Computed values

When HgBrI (space group #115) is calculated with PBE+D3(BJ), the density is 6.178 g/cc, the average nearest-neighbor distance is 2.749 Å, the lattice parameter along the a axis is 4.325 Å, the lattice constant c is 11.71 Å and the avg. NN distance at the Br site (2 neighbors) is 2.673 Å.
We ran DFT (PBE) on Sc3GaO6 (space group #8) and found that its density is 4.197 g/cc, its average nearest-neighbor distance is 2.009 Å, its lattice parameter along the a axis is 11.57 Å, its b is 3.141 Å, its lattice constant c is 6.802 Å and its angle between the a and c axes of the conventional cell is 105.9 °.
When CuPbOF (space group #129) is calculated with DFT (PBE), the density is 8.792 g/cc, the average nearest-neighbor distance is 2.342 Å, the lattice parameter along the a axis is 3.814 Å, the lattice constant c is 7.938 Å and the avg. NN distance at the Pb site (4 neighbors) is 2.506 Å.
When GeFe2O4 (space group Fd-3m) (+2.4% biaxial strain in the (110) plane) is calculated with DFT (PBEsol), the density is 5.570 g/cc, the average nearest-neighbor distance is 1.883 Å, the minimum first-shell coordination distance d_min of Ge is 1.795 Å, the distance from Ge to its farthest first-shell neighbor is 1.797 Å and the strain component in the direction normal to (110) is -2.719 %. Experimentally, unstrained GeFe2O4 (spinel, Fd-3m) has a density of 5.51 g/cm³ (calculated from cell).
We ran DFT (PBE) on HfCo2GeSi4 (space group Pm) and found that its density is 6.727 g/cc, its average nearest-neighbor distance is 2.327 Å, its lattice parameter along the a axis is 5.992 Å, its b is 3.609 Å, its lattice constant c is 6.216 Å and its angle between the a and c axes of the conventional cell is 117.9 °.
When AlNbO4 (space group P-4m2) is calculated with DFT (r2SCAN), the density is 5.176 g/cc, the average nearest-neighbor distance is 1.896 Å, the lattice parameter along the a axis is 3.380 Å, the lattice constant c is 5.165 Å and the avg. NN distance at the Al site (4 neighbors) is 1.896 Å.
When Ru2YSi2 (space group #139) is calculated with DFT (PBEsol), the density is 7.090 g/cc, the average nearest-neighbor distance is 2.515 Å, the lattice parameter along the a axis is 4.137 Å, the lattice constant c is 9.504 Å and the avg. NN distance at the Ru site (4 neighbors) is 2.356 Å. In the lab, it shows a = 4.158, c = 9.546 Å (ThCr2Si2-type body-centered tetragonal, quoted experimental structure).
We ran DFT (PBEsol) on ZrS (space group #194) and found that its density is 5.990 g/cc, its average nearest-neighbor distance is 2.612 Å, its lattice parameter along the a axis is 3.356 Å, its lattice constant c is 7.007 Å and its avg. NN distance at the Zr site (6 neighbors) is 2.612 Å.
When GaInN2 (space group P3m1) is calculated with DFT (PBE), the density is 6.346 g/cc, the average nearest-neighbor distance is 2.017 Å, the lattice parameter along the a axis is 3.398 Å, the lattice constant c is 5.562 Å and the avg. NN distance at the In site (4 neighbors) is 2.144 Å.
When ZrSiC2 (space group #156) (ordered, space group P3m1, 25% unlike pairs) is calculated with DFT (PBE), the density is 4.430 g/cc and the average nearest-neighbor distance is 1.990 Å.
We ran DFT (PBE) on Al3BiO6 (space group #146) and found that its density is 6.219 g/cc, its average nearest-neighbor distance is 1.938 Å, its lattice parameter along the a axis is 5.133 Å, its lattice constant c is 13.55 Å and its avg. NN distance at the Bi site (6 neighbors) is 2.394 Å.
When GaScSb2 (space group #20) is calculated with DFT (PBEsol), the density is 6.528 g/cc, the average nearest-neighbor distance is 2.814 Å, the lattice parameter along the a axis is 4.161 Å, the b is 20.73 Å, the lattice constant c is 4.226 Å and the avg. NN distance at the Sc site (10 neighbors) is 3.104 Å.
When Ge7C (space group P3m1) is calculated with DFT (PBEsol), the density is 5.365 g/cc, the average nearest-neighbor distance is 2.286 Å, the lattice parameter along the a axis is 3.830 Å, the lattice constant c is 12.68 Å and the avg. NN distance at the C site (4 neighbors) is 2.214 Å.
When RuCs2Cl6 (space group #225) (-0.75% [001] uniaxial strain) is calculated with DFT (PBEsol), the density is 3.758 g/cc, the average nearest-neighbor distance is 2.599 Å, the minimum first-shell coordination distance d_min of Cs is 3.564 Å, the distance from Cs to its farthest first-shell neighbor is 3.581 Å and the mean ε_trans is 0.250 %.
When Ga8CuLu2 (space group #123) is calculated with DFT (PBE), the density is 8.020 g/cc, the average nearest-neighbor distance is 2.759 Å, the lattice parameter along the a axis is 4.312 Å, the lattice constant c is 10.81 Å and the avg. NN distance at the Cu site (8 neighbors) is 2.543 Å.
We ran DFT (PBE) on perovskite-type Rh3LuB and found that its density is 11.29 g/cc, its average nearest-neighbor distance is 2.260 Å, its lattice parameter along the a axis is 4.174 Å and its avg. NN distance at the Lu site (12 neighbors) is 2.952 Å. In experiments on it, a = 4.12 Å (diffraction).
We ran DFT (PBE) on CaZrIr6Si4 (space group P6/mmm) and found that its density is 11.93 g/cc, its average nearest-neighbor distance is 2.551 Å, its lattice parameter along the a axis is 5.501 Å, its lattice constant c is 7.416 Å and its avg. NN distance at the Ir site (8 neighbors) is 2.596 Å.
When Co3S4 (space group #227) (+1.5% [001] uniaxial strain) is calculated with DFT (PBEsol), the density is 5.266 g/cc, the average nearest-neighbor distance is 2.133 Å, the minimum first-shell coordination distance d_min of Co is 2.096 Å, the distance from Co to its farthest first-shell neighbor is 2.235 Å and the mean ε_trans is -0.499 %. When unstrained Co3S4 (linnaeite, Fd-3m) is measured, the density is 4.8 g/cm³.
When willemite-II Si3N4 (+1% equibiaxial strain in (001)) is calculated with DFT (PBE), the density is 3.379 g/cc, the average nearest-neighbor distance is 1.760 Å, the minimum first-shell coordination distance d_min of N is 1.760 Å, the distance from N to its farthest first-shell neighbor is 1.764 Å and the strain component in the direction normal to (001) is -1.019 %. Experimentally, unstrained Si3N4 (phase not stated) has a density of 3.2 g/cm³ (fiber).
When Ta5Ge3 (space group P63/mcm) is calculated with DFT (PBEsol), the density is 14.23 g/cc, the average nearest-neighbor distance is 2.622 Å, the lattice parameter along the a axis is 7.571 Å, the lattice constant c is 5.278 Å and the avg. NN distance at the Ge site (11 neighbors) is 2.782 Å. In the lab, it shows a = 7.58, c = 5.23 Å (D8_8).
We ran rev-vdW-DF2 on CdCl2-type NiCl2 (space group R-3m) and found that its density is 3.685 g/cc, its average nearest-neighbor distance is 2.384 Å, its lattice parameter along the a axis is 3.450 Å, its lattice constant c is 17.00 Å and its avg. NN distance at the Ni site (6 neighbors) is 2.384 Å. Experimentally, it has a density of 3.544 g/cm³ and a = 3.478, c = 17.41 Å.
When CdCs2SeSO6 (space group #166) (ordered, space group R-3m, 0% unlike pairs) is calculated with DFT (r2SCAN), the density is 4.835 g/cc, the average nearest-neighbor distance is 1.971 Å, the lattice parameter along the a axis is 5.758 Å and the lattice constant c is 42.00 Å.
We ran DFT (PBE) on HfO2 (space group #181) (at 4 GPa) and found that its density is 6.999 g/cc, its average nearest-neighbor distance is 1.950 Å, its minimum first-shell coordination distance d_min of Hf is 1.950 Å, its distance from Hf to its farthest first-shell neighbor is 1.950 Å and its ΔV/V0 is -33.06 %. Measurements on HfO2 (tetragonal, P42/nmc) at ambient pressure find a density of 10 g/cm³ (high-temperature form).
We ran DFT (r2SCAN) on SnPbSr2O6 (space group #225) and found that its density is 6.938 g/cc, its average nearest-neighbor distance is 2.220 Å, its lattice parameter along the a axis is 8.300 Å and its avg. NN distance at the Pb site (6 neighbors) is 2.119 Å.